Calculations on NiAl7 (P-6m2) (+0.75% biaxial strain in the (0001) plane) with PBEsol yield a unit-cell edge length a of 2.851 Å, a cell length c of 17.52 Å, a theoretical density of 3.334 g/cm3, an average distance from each atom to its closest neighbor of 2.691 Å, a minimum first-shell coordination distance d_min of Al of 2.444 Å and a d_max from Al to its first coordination shell of 2.852 Å.
Calculations on Ru4GeSi (P-6) with PBE yield a unit-cell edge length a of 6.186 Å, a cell length c of 7.679 Å, a theoretical density of 9.885 g/cm3 and an average distance from each atom to its closest neighbor of 2.418 Å.
With PBEsol, we obtain for AlInPAs (No. 25) (biaxially strained by -0.75% in the (001) plane) a unit-cell edge length a of 4.037 Å, a b of 4.063 Å, a cell length c of 5.818 Å, a theoretical density of 4.310 g/cm3, an average distance from each atom to its closest neighbor of 2.445 Å and a minimum first-shell coordination distance d_min of As of 2.454 Å.
With LDA, we obtain for Zr5Te2Se2 (No. 12) (biaxially strained by +2% in the (100) plane) a unit-cell edge length a of 14.61 Å, a b of 3.767 Å, a cell length c of 10.29 Å, a theoretical density of 7.046 g/cm3, an average distance from each atom to its closest neighbor of 2.779 Å and a minimum first-shell coordination distance d_min of Se of 2.723 Å.
With PBE+D3(BJ), we obtain for ordered W0.75Mo0.25S2 (No. 44) (biaxially strained by +2.25% in the (010) plane) a unit-cell edge length a of 3.224 Å, a b of 24.05 Å, a cell length c of 5.584 Å, a theoretical density of 6.935 g/cm3, an average distance from each atom to its closest neighbor of 2.419 Å and a minimum first-shell coordination distance d_min of S of 2.413 Å.
With PBE+D3(BJ), we obtain for Sn5CdO6 (No. 8) (uniaxial strain ∥ [100]: +1.5%) a unit-cell edge length a of 10.47 Å, a b of 5.445 Å, a cell length c of 7.665 Å, a theoretical density of 6.327 g/cm3, an average distance from each atom to its closest neighbor of 2.203 Å and a minimum first-shell coordination distance d_min of O of 2.158 Å.
Calculations on NiSbSe4 (P2/m) (+1.5% biaxial strain in the (001) plane) with PBEsol yield a unit-cell edge length a of 5.209 Å, a b of 3.780 Å, a cell length c of 6.427 Å, a theoretical density of 6.514 g/cm3, an average distance from each atom to its closest neighbor of 2.492 Å and a minimum first-shell coordination distance d_min of Ni of 2.432 Å.
Calculations on SrBaSb4O12 (No. 10) (biaxially strained by -2.25% in the (001) plane) with PBE yield a unit-cell edge length a of 5.253 Å, a b of 9.101 Å, a cell length c of 5.796 Å, a theoretical density of 5.417 g/cm3, an average distance from each atom to its closest neighbor of 2.075 Å and a minimum first-shell coordination distance d_min of Ba of 2.670 Å.
Calculations on PbSiGe2 (P-4m2) (-2% uniaxial strain along [110]) with PBEsol yield a unit-cell edge length a of 4.124 Å, a cell length c of 24.18 Å, a theoretical density of 6.150 g/cm3, an average distance from each atom to its closest neighbor of 2.515 Å, a minimum first-shell coordination distance d_min of Ge of 2.440 Å and a d_max from Ge to its first coordination shell of 2.687 Å.
Calculations on SnSeTe (No. 186) (at 0.5 GPa) with PBE+D3(BJ) yield a unit-cell edge length a of 3.959 Å, a cell length c of 11.91 Å, a theoretical density of 6.686 g/cm3, an average distance from each atom to its closest neighbor of 2.915 Å, a minimum first-shell coordination distance d_min of Se of 2.870 Å and a d_max from Se to its first coordination shell of 3.219 Å.
Measurements on CrP (Pnma) find a = 5.36, b = 3.11, c = 6.02 Å (on the paper's own axes) and a density of 5.484 g/cm³ (X-ray). Calculations on MnP-type chromium phosphide with PBEsol yield a unit-cell edge length a of 5.288 Å, a b of 3.024 Å, a cell length c of 5.898 Å, a theoretical density of 5.843 g/cm3, an average distance from each atom to its closest neighbor of 2.286 Å and a min. NN distance for Cr of 2.286 Å.
With r²SCAN, we obtain for Ge2Sn3SiN8 (No. 6) (biaxially strained by +1.5% in the (100) plane) a unit-cell edge length a of 8.310 Å, a b of 3.264 Å, a cell length c of 8.562 Å, a theoretical density of 5.313 g/cm3, an average distance from each atom to its closest neighbor of 1.869 Å and a minimum first-shell coordination distance d_min of N of 1.730 Å.
With PBEsol, we obtain for W3GeSi5 (No. 8) (biaxially strained by -3% in the (010) plane) a unit-cell edge length a of 11.69 Å, a b of 4.606 Å, a cell length c of 4.413 Å, a theoretical density of 10.88 g/cm3, an average distance from each atom to its closest neighbor of 2.528 Å and a minimum first-shell coordination distance d_min of Ge of 2.556 Å.
Calculations on Fe2ErSiC (No. 63) with PBE yield a unit-cell edge length a of 3.717 Å, a b of 10.40 Å and a cell length c of 6.693 Å.
In experiments on Pt (native platinum, Fm-3m), the density is 21.45 g/cm³. Calculations on hcp Pt (P63/mmc) with PBE yield a unit-cell edge length a of 2.760 Å, a cell length c of 4.768 Å, a theoretical density of 20.60 g/cm3 and an average distance from each atom to its closest neighbor of 2.760 Å.
In experiments on HfN (Fm-3m), a = 4.53 Å (cF8, powder, made by milling Hf in nitrogen) and the density is 13.7 g/cm³. With PBE, we obtain for rock-salt HfN (Fm-3m) a unit-cell edge length a of 4.535 Å, a theoretical density of 13.71 g/cm3, an average distance from each atom to its closest neighbor of 2.267 Å, a minimum first-shell coordination distance d_min of N of 2.267 Å and a d_max from N to its first coordination shell of 2.267 Å.
With PBE+D3(BJ), we obtain for MoSSe (No. 187) a unit-cell edge length a of 3.210 Å, a cell length c of 12.39 Å, a theoretical density of 6.217 g/cm3 and an average distance from each atom to its closest neighbor of 2.464 Å.
Calculations on PdPt2IrSi4 (No. 6) (uniaxial strain ∥ [010]: -1.5%) with PBEsol yield a unit-cell edge length a of 5.514 Å, a b of 3.497 Å, a cell length c of 6.020 Å, a theoretical density of 11.46 g/cm3, an average distance from each atom to its closest neighbor of 2.408 Å and a minimum first-shell coordination distance d_min of Pd of 2.402 Å.
Calculations on TaScBa2O6 (No. 25) with PBEsol yield a unit-cell edge length a of 4.084 Å, a b of 8.274 Å, a cell length c of 4.091 Å, a theoretical density of 7.167 g/cm3, an average distance from each atom to its closest neighbor of 2.155 Å and a minimum first-shell coordination distance d_min of O of 1.949 Å.
With PBE, we obtain for Al3Ru2Cr2B2 (No. 123) a unit-cell edge length a of 8.481 Å and a cell length c of 2.939 Å.
Calculations on Co3RuSi8 (No. 166) (at 5 GPa) with PBE yield a unit-cell edge length a of 3.753 Å, a cell length c of 38.48 Å, a theoretical density of 5.333 g/cm3, an average distance from each atom to its closest neighbor of 2.292 Å, a minimum first-shell coordination distance d_min of Si of 2.242 Å and a d_max from Si to its first coordination shell of 2.688 Å.
Calculations on Sn2SSe (Pmm2) with PBEsol yield a unit-cell edge length a of 4.134 Å, a b of 5.855 Å, a cell length c of 4.173 Å, a theoretical density of 5.729 g/cm3, an average distance from each atom to its closest neighbor of 2.850 Å and a minimum first-shell coordination distance d_min of S of 2.791 Å.
Calculations on a nanosheet of GeSe (germanium selenide) with PBEsol yield a unit-cell edge length a of 3.945 Å, a b of 4.063 Å, an average distance from each atom to its closest neighbor of 2.503 Å, a z_max − z_min of the atomic positions of 2.643 Å, a minimum first-shell coordination distance d_min of Ge of 2.503 Å and a d_max from Ge to its first coordination shell of 2.667 Å.
Experiment gives ZrPtSi (Pnma) a = 6.597, b = 3.902, c = 7.539 Å (quoted from experiment, on the paper's own axes). With PBEsol, we obtain for ZrPtSi (Pnma) (+2.25% biaxial strain in the (001) plane) a unit-cell edge length a of 6.732 Å, a b of 3.974 Å, a cell length c of 7.424 Å, a theoretical density of 10.51 g/cm3, an average distance from each atom to its closest neighbor of 2.577 Å and a minimum first-shell coordination distance d_min of Si of 2.484 Å.
Calculations on Zn2AgCo (No. 123) (biaxially strained by +0.5% in the (001) plane) with PBE yield a unit-cell edge length a of 2.879 Å, a cell length c of 6.748 Å, a theoretical density of 8.836 g/cm3, an average distance from each atom to its closest neighbor of 2.572 Å, a minimum first-shell coordination distance d_min of Zn of 2.493 Å and a d_max from Zn to its first coordination shell of 2.880 Å.
Calculations on CoNb (No. 221) (uniaxial strain ∥ [111]: +1%) with PBEsol yield a unit-cell edge length a of 3.037 Å, a theoretical density of 9.001 g/cm3, an average distance from each atom to its closest neighbor of 2.622 Å, a minimum first-shell coordination distance d_min of Nb of 2.622 Å, a d_max from Nb to its first coordination shell of 2.654 Å and an average Poisson strain of -0.382 %.
Calculations on PtSnTaS6 (No. 156) with rev-vdW-DF2 yield a unit-cell edge length a of 3.537 Å, a cell length c of 16.93 Å, a theoretical density of 6.219 g/cm3, an average distance from each atom to its closest neighbor of 2.486 Å, a minimum first-shell coordination distance d_min of Pt of 2.393 Å and a d_max from Pt to its first coordination shell of 2.394 Å.
Calculations on Sr2FeNbO6 (strontium iron niobate) (No. 123) with r²SCAN yield a unit-cell edge length a of 3.964 Å, a cell length c of 8.057 Å, a theoretical density of 5.508 g/cm3 and an average distance from each atom to its closest neighbor of 2.109 Å.
With PBEsol, we obtain for Ga6As3PSb2 (No. 1) a unit-cell edge length a of 7.066 Å, a b of 7.066 Å, a cell length c of 7.068 Å, a theoretical density of 5.288 g/cm3, an average distance from each atom to its closest neighbor of 2.444 Å and a minimum first-shell coordination distance d_min of As of 2.441 Å.
Measurements on unstrained Cu4TlSe3 (P4/mmm) find a = 3.976 Å (300 K, powder X-ray diffraction). Calculations on Cu4TlSe3 (No. 123) (uniaxial strain ∥ [001]: -2%) with PBEsol yield a unit-cell edge length a of 3.865 Å, a cell length c of 9.898 Å, a theoretical density of 7.811 g/cm3, an average distance from each atom to its closest neighbor of 2.534 Å, a minimum first-shell coordination distance d_min of Tl of 3.333 Å and a d_max from Tl to its first coordination shell of 3.333 Å.
With r²SCAN, we obtain for SnK2GeCl6 (No. 6) (biaxially strained by +0.75% in the (100) plane) a unit-cell edge length a of 5.700 Å, a b of 7.028 Å, a cell length c of 7.902 Å, a theoretical density of 2.637 g/cm3, an average distance from each atom to its closest neighbor of 2.587 Å and a minimum first-shell coordination distance d_min of Cl of 2.327 Å.
Calculations on Nb2FeCo3 (P63/mmc) with PBE yield a unit-cell edge length a of 4.817 Å and a cell length c of 7.694 Å.